Simulation summary

Compound	Symmetry	Functional	Formation energy [eV/atom]	lab value
MoPt2-type VPt2	Immm	DFT-r2SCAN	-0.6	formation enthalpy = -111.6 kJ/mol, or -0.3856 eV/atom (direct synthesis calorimetry at 1473 K)